First-principles data

Crystal  Space group  Case  expt.  Theory  Remark  Result
ordered Mg2.4Zn0.6Pt2  R3m  neutral V_{Pt} center, under platinum-rich conditions  -  r2SCAN  -  energy of formation 0.6 eV
Ti3Nb2N6  Cmmm  -  -  r2SCAN  -  Wulff-shape surface energy Σγ_hkl A_hkl/ΣA_hkl 1.24 J/m2; largest {hkl} Wulff area fraction 45 %; ECS flatness 1.46; elongation ratio of the Wulff shape 1.21; sphericity of the equilibrium crystal shape 0.79; E_f of a 5 nm nanoparticle -1.442 eV per atom
Ti2MnCu2Zn2  I4/mmm  -  -  r2SCAN  the magnetic order is undecided  magnetic moment per atom 0.0 Bohr magnetons per atom
MgAs(012)  Pbca  -  -  r2SCAN  -  specific surface energy 0.7 J/m2
In5O5(OH)Cl4  Cmc21  -  -  optB86b-vdW  -  calculated density 4.78 g/cm^3; energy relative to competing phases 12 meV/atom
β-silver orthomolybdate  -  -  volume 14.45 Å³/atom (298 K, diffraction)  r2SCAN+U+rVV10  -  volume per atom 14 Å³/atom
CuVO3  C2/m  -  -  r2SCAN  -  magnetic moment per atom 0.0 Bohr magnetons per atom
Sr3IrO6  R-3  -  -  r2SCAN+rVV10  -  volume per atom 15 Å³/atom
NaCdZn2AlSe5  P212121  -  -  r2SCAN  -  enthalpy of formation -0.9 eV per atom
LaAcCoAlO6(11-1)  P21/m  nonmagnetic calculation  -  r2SCAN  may be polar  specific surface energy 2.0 J/m2
Pt8AlGe6As  Pm  -  -  OFR2  -  magnetic moment per atom 0.0 Bohr magnetons per atom
Pb2SeI2  R-3m  interstitial H  -  r2SCAN+rVV10, against HSE06's band edges  -  depth of the donor charge transition level from the CBM 0.75 eV; acceptor energy level E_A measured from the top of the valence band 1.11 eV; deepest defect level measured from the nearest band edge 0.75 eV; formation energy of H_i⁺ at the VBM 0.75 eV
V2O5  P3112  -  -  r2SCAN  -  magnetic moment per atom 0.0 Bohr magnetons per atom
AuBe5-type UNi5  -  -  density 11.3 g/cm³  r2SCAN  -  calculated density 11.71 g/cm^3; energy relative to competing phases 6 meV/atom; E_coh 5.00 eV per atom; density of states at the Fermi level 0.60 per eV per atom
ZnGa2Cl4  P21/c  -  -  r2SCAN+rVV10  -  energy relative to competing phases 119 meV/atom
Ac2MgHfS6(110)  P21/c  -  -  r2SCAN+rVV10  -  specific surface energy 0.9 J/m2